Simulation summary

Within DFT-r2SCAN, CdZnNCl (Pnma, #62) is found to have a net spin moment of 0.00 Bohr magnetons per atom.
Within DFT-r2SCAN, MgMn₂F₆ (magnesium manganese fluoride) (C2/m, #12) is found to have a mean atomic volume of 12.3 A^3/atom.
Within HSEsol, K2LiYP2 (Ibam) is found to have a ΔHf of -0.86 eV/atom.
Within r²SCAN+rVV10, RbScZrO4 (P21/m) is found to have a net spin moment of 0.00 Bohr magnetons per atom.
Within DFT-HSE06, NaAgBa₂O₄ (sodium silver barium oxide) (P4/mmm, #123) is found to have a theoretical direct band gap of 2.38 eV.
Within DFT-r2SCAN, KNaMg2F6 (Fm-3m) is found to have a ΔHf of -3.52 eV/atom.
Within DFT-r2SCAN, dicobalt phosphide (Amm2, #38) is found to have a mean atomic volume of 10.6 A^3/atom. Measurements on Co2P (Pnma) find a volume of 10.92 Å³/atom (diffraction).
CsTiCl₄ (cesium titanium chloride) (P4/mbm, #127) was studied in r²SCAN+U+rVV10, where its ΔHf equals -2.04 eV/atom.
Cs₂InCrCl₆ (cesium indium chromium chloride) (Fm-3m, #225) was studied in r²SCAN+U, where its maximum local moment m_max equals 2.88 Bohr magnetons, its saturation magnetization equals 0.00 T and its energy of the lowest non-ferromagnetic order relative to the ferromagnetic state equals -19 meV per magnetic atom.
FePd2Cu (I4/mmm) was studied in DFT-r2SCAN, where its net spin moment equals 0.98 Bohr magnetons per atom.
Within r²SCAN+U, Mn2FeGaO6 (R3) is found to have a net spin moment of 0.00 Bohr magnetons per atom.
Within DFT-r2SCAN, the Co-Pd compound Co₅Pd (P-3m1, #164) is found to have a volumetric mass density of 9.55 g cm⁻³, an E_compound − E_competing phases of 80 meV atom⁻¹, an E_coh per atom of 4.55 eV/atom and a total density of states (TDOS) at EF of 0.75 per eV per atom.